Computed values

When germanium diselenide (P6$_{2}$22) is calculated with HSE03, the computed E$_{gap}$ is 0.7 eV. Measurements on GeSe2 (P21/c) find a band gap of 2.74 eV (at an unstated temperature).
When Ti$_{4}$PdPt$_{3}$Ge$_{4}$ (titanium palladium platinum germanide) (P-43m) is calculated with PBE0, the computed E$_{gap}$ is 2.1 eV.
When ordered In$_{0.5}$Al$_{0.5}$P (R3m) (+2.4% uniaxial strain along [11-20], other dimensions held) is calculated with DFT (LDA), the computed E$_{gap}$ is 1.0 eV. When In0.5Al0.5P (alloy, F-43m) is measured, the smallest direct gap is 2.69 eV (film, 5 K).
We ran DFT (PBE) on SbBN2 (P3m1) (on the lattice of AlBN2) and found that its computed E$_{gap}$ is 0.0 eV.
When ZrSrO$_{2}$S (P4/mmm) is calculated with GW (G0W0 from PBEsol), the computed E$_{gap}$ is 3.1 eV.
When Zn$_{4}$MgSe$_{3}$Te$_{2}$ (R3m) is calculated with SCAN, the computed E$_{gap}$ is 1.2 eV.
We ran DFT (PBEsol) on ordered Ta$_{0.75}$Nb$_{0.25}$Co$_{2}$ (P3m1) and found that its computed E$_{gap}$ is 0.0 eV.
When WSeTe (P-6m2) (P-6m2 order with 0% unlike pairs) is calculated with rev-vdW-DF2, the computed E$_{gap}$ is 0.7 eV.
When zinc-blende CdS (F-43m) is calculated with GW (G0W0 from PBE), the computed E$_{gap}$ is 1.9 eV. Experiment gives it a band gap of 2.42 eV (sphalerite, 298 K).
We ran MS2 on a freestanding sheet of VMn$_{2}$SbSe$_{5}$ and found that its computed E$_{gap}$ is 0.0 eV.
When Cu2InAlO4 (R-3m) (+1% uniaxial strain along [0001]) is calculated with LDA+U, the computed E$_{gap}$ is 0.9 eV.
We ran DFT (PBE) on CoNiGeSi (Pm) (+1% uniaxial strain along [001]) and found that its computed E$_{gap}$ is 0.0 eV.